## FeSnS3 (space group Cc)
DFT (r2SCAN) results
maximum local moment m$_{max}$: 3.37 μB
μ_0M_s: 0.00 T
ferromagnetic stabilization energy relative to the lowest competing magnetic order: -123 meV per magnetic atom

## LiIrP (space group P4/nmm)
DFT (r2SCAN) results
crystallographic density D$_{x}$: 8.43 g/cm³
energy relative to competing phases: 115 meV per atom
cohesive energy of the solid: 4.72 eV/atom
density of states at the Fermi level: 0.45 per eV per atom

## cubic Laves phase CaIr$_{2}$
DFT (PBE) results
atomic volume: 18 A^3/atom

## Ba$_{3}$SrTa$_{2}$O$_{9}$ (space group P$\bar{3}$m1)
hybrid DFT (HSE06) results
magnetization M: 0.0 μB/atom

## Li$_{3}$MnFe$_{4}$O$_{8}$ (space group P$\bar{4}$2m)
DFT (r2SCAN) results
atomic volume: 9 A^3/atom

## FeCoSi (space group Pnma)
DFT (r2SCAN) results
maximum local moment m$_{max}$: 2.41 μB
μ_0M_s: 1.14 T
absolute value of the spin polarization at E$_{F}$: 28 %
ferromagnetic stabilization energy relative to the lowest competing magnetic order: 37 meV per magnetic atom

## Pt$_{4}$AlSi (space group P31m)
DFT (r2SCAN) results
formation enthalpy: -0.7 eV/atom

## NaAg$_{3}$Te$_{2}$ (space group P321)
r2SCAN+rVV10 results
crystallographic density D$_{x}$: 6.26 g/cm³
cohesive energy of the solid: 2.90 eV/atom

## Lu2TaIr5Si2 (space group P4/mbm)
DFT (PBE) results
formation enthalpy: -0.9 eV/atom

## LaPd$_{2}$Ga (space group Cmcm)
DFT (PBE) results
atomic volume: 20 A^3/atom

## Li$_{2}$FeO$_{3}$ (space group Cc)
r2SCAN+U results
theoretical smallest valence-to-conduction band separation at the same k-point: 0.83 eV

## NaBeAlP$_{2}$ (space group P2/m)
hybrid DFT (HSE06) results
theoretical band gap: 2.1 eV

## Ca$_{2}$Hf$_{3}$Ta$_{2}$O$_{13}$ (space group P$\bar{1}$)
DFT (r2SCAN) results
atomic volume: 13 A^3/atom

## MgCoH$_{3}$ (space group R$\bar{3}$c)
DFT (r2SCAN) results
maximum local moment m$_{max}$: 1.19 μB
μ_0M_s: 0.00 T
ferromagnetic stabilization energy relative to the lowest competing magnetic order: -217 meV per magnetic atom

## AgBe2InTe4 (space group I-42m)
hybrid DFT (HSE06) results
theoretical band gap: 1.7 eV

## EuInBS$_{4}$ (space group P$\bar{4}$2c)
r2SCAN+rVV10 results
crystallographic density D$_{x}$: 4.60 g/cm³
energy relative to competing phases: 66 meV per atom
cohesive energy of the solid: 4.49 eV/atom

## Mn2Ir (space group I4/mmm)
DFT (r2SCAN) results
formation enthalpy: -0.4 eV/atom

## Au$_{4}$P$_{2}$S$_{6}$ (space group P1)
optB86b-vdW results
crystallographic density D$_{x}$: 6.65 g/cm³
energy relative to competing phases: 20 meV per atom

## BiTeBr (space group P3m1)
DFT (PBE) results
crystallographic density D$_{x}$: 5.85 g/cm³
energy relative to competing phases: -32 meV per atom
cohesive energy of the solid: 2.62 eV/atom
observed: density 6.65 g/cm³

## V$_{2}$B$_{2}$C (space group R$\bar{3}$m), compare: mixture
RPBE against the same mixture results
E$_{RPBE}$(compound) − E$_{RPBE}$(competing-phase mixture): 112 meV per atom

## MnSnTe5 (space group I-4)
r2SCAN+rVV10 results
magnetization M: 0.0 μB/atom

## Li5CoCl8 (space group Immm)
PBE+U results
theoretical band gap: 0.5 eV

## KFeO2 (space group Pna21)
DFT (r2SCAN) results
maximum local moment m$_{max}$: 3.50 μB
μ_0M_s: 0.00 T
ferromagnetic stabilization energy relative to the lowest competing magnetic order: -454 meV per magnetic atom
observed: KFeO2 (Pbca): ordered moment 3.91 μB (for Fe, neutron powder diffraction)

## PdPt3S4 (space group Pmmm)
HSEsol results
theoretical band gap: 1.4 eV